Computed values

Mo3Te5Se, 2D slab by SCAN (remark: doubtful) => EA 3.9 eV
monoclinic ordered Ga0.125Al0.875N (Cm) by LDA => unit-cell parameter a 20.64 angstrom, lattice parameter b 3.102 angstrom, unit-cell parameter c 5.371 angstrom
Pt4GeSi3 (P21/m) by GGA-PBEsol => enthalpy of formation -0.7 eV per atom
wurtzite CdTe (P63mc), (10-10) surface, 8.1 Å film by r²SCAN+D4 => theoretical smallest valence-to-conduction band gap at the same k-point 1.819 eV [experiment: CdTe (P63mc): band gap = 1.47 eV (film, UV-Vis absorption)]
3R-MoSSe, 2D slab, 1L by LDA (remark: doubtful) => ionization potential (IP) 5.5 eV
trigonal CrMo3N4 (P-3m1), (10-10) surface, 12.3 Å thin film by r²SCAN (remark: doubtful) => density of electronic states g(E) within roughly 0.2 eV on either side of the Fermi level 0.558 states/eV per atom
YGaScInN4 (Pmm2) by SevenNet-0 (machine-learned potential) => atomic volume 12 Å3/atom
trigonal InGa2N3 (P-3m1), (10-10) surface, 5.3 Å thin film by GGA-PBEsol => specific surface energy 2.1 J/m2
TiNbRu4Al2 (R-3m) by GGA-PBE => atomic volume 14 Å3/atom
Au2Ag7InSn2 (Amm2) by GGA-PBEsol => enthalpy of formation 0.0 eV per atom
TiS2, neutral S vacancy in a sheet, 48-site supercell by GGA-PBEsol (remark: doubtful: the moment doesn't fit the electron count, so bands are partly filled on this k-mesh) => total spin magnetic moment of the cell 0.970 μB, largest atomic spin magnetic moment 0.060 μB
monoclinic CrMoSi2 (P2_1), (001) surface, 14.1 Å thin film by r²SCAN+rVV10 => workfunction 4.1 eV
WRh3 (P63/mmc) by GGA-PBEsol => unit-cell parameter a 5.450 angstrom, unit-cell parameter c 4.337 angstrom, ρ 14.66 g cm⁻³, mean NN distance 2.679 angstrom, shortest interatomic distance 2.679 angstrom [experiment: a = 5.453, c = 4.35 Å (diffraction)]
Hf2ZrW2N5 (Imm2) by r²SCAN => enthalpy of formation -1.2 eV per atom
tetragonal ZrHfSi2O8 (I-4m2), neutral Si vacancy (site 1 of 2), 36-site supercell by GGA-PBEsol => theoretical largest gap near E_F 3.758 eV, theoretical E_LUMO − E_HOMO 0.000 eV
orthorhombic NiCoSi2 (Pmc2_1), (010) surface, 11.5 Å thin film by GGA-PBEsol => mean NN distance 2.235 angstrom, z_max − z_min of the slab's atomic positions 10.54 angstrom, shortest interatomic distance 2.191 angstrom
orthorhombic NiIrSi2 (Pmc2_1) by GGA-PBE => unit-cell parameter a 3.319 angstrom, lattice parameter b 5.961 angstrom, unit-cell parameter c 5.418 angstrom, ρ 9.515 g cm⁻³, mean NN distance 2.346 angstrom, shortest interatomic distance 2.321 angstrom
perovskite ZrBaS3 (Pnma), (001) surface, 3.5 Å thin film by GGA-PBE (remark: doubtful: it includes the strain energy of another functional's geometry) => specific surface energy 0.8 J/m2
cubic EuO (Fm-3m) by GGA-PBE => ν_VRH 0.231, longitudinal wave velocity of the polycrystalline aggregate 4.591 km/s, transverse elastic wave velocity in the polycrystal 2.714 km/s, θ_D^el 353.7 K [experiment: Debye temperature = 350 K]
1T-HfS2 (P-3m1) by GGA-PBE => m_e* 0.56 mₑ
Au3Ag3Sn2 (P-6m2), neutral Ag-on-Sn antisite (site 2 of 2), 24-atom cell, from the pure elements by PET-MAD-S 1.6 (machine-learned potential) => defect formation enthalpy ΔH_f -0.1 eV
monoclinic HfSc6MgO12 (C2) by GGA-PBE => enthalpy of formation -3.3 eV per atom
trigonal Sn4CuPd3 (P-3m1) by GGA-PBE => enthalpy of formation -0.4 eV per atom
trigonal Sn3N4 (P31c) by PBE0 => theoretical largest gap near E_F 2.027 eV, theoretical E_LUMO − E_HOMO 2.027 eV [experiment: Sn3N4 (γ, spinel, Fd-3m): band gap = 1.55 eV]
trigonal BiSnCuAu (P3m1), (11-20) surface, 4.4 Å thin film by GGA-PBEsol => specific surface energy 0.6 J/m2
hexagonal GaSr3N3 (P6_3/m), (0001) surface, 13.4 Å thin film by GGA-PBE => EA 2.7 eV
tetragonal Si2CGe (P-4m2), (100) surface, 5.2 Å thin film by r²SCAN => density of electronic states g(E) within roughly 0.2 eV on either side of the Fermi level 0.314 states/eV per atom
Ge3SiO8 (P2/m) by rigid-ion Morse (force field) => incompressibility 288 GPa
Ga2SeS (Pmn21) by GGA-PBEsol => theoretical energy gap 1.6 eV
hexagonal BaSi2 (P6/mmm), (11-20) surface, 8.2 Å thin film by GGA-PBE => density of electronic states g(E) within roughly 0.2 eV on either side of the Fermi level 0.295 states/eV per atom
rutile VO2 (P4_2/mnm), ε_biaxial = +2.4%, strain plane (001) by LDA (VWN) => density of electronic states g(E) within roughly 0.4 eV on either side of the Fermi level 0.652 states/eV per atom, spin polarisation in the vicinity of the Fermi level 48.64 %, largest atomic spin magnetic moment 0.752 μB
tetragonal CuAl (P4/mmm) by PBE+D3(BJ) => density of electronic states g(E) within roughly 0.4 eV on either side of the Fermi level 0.299 states/eV per atom, direction-averaged ω_p 7.976 eV, ω_p (basal plane) 7.405 eV, c-axis Drude plasma frequency 9.011 eV, (ρλ)_avg over directions 8.316 10⁻¹⁶ Ω m², basal-plane ρλ 9.564 10⁻¹⁶ Ω m²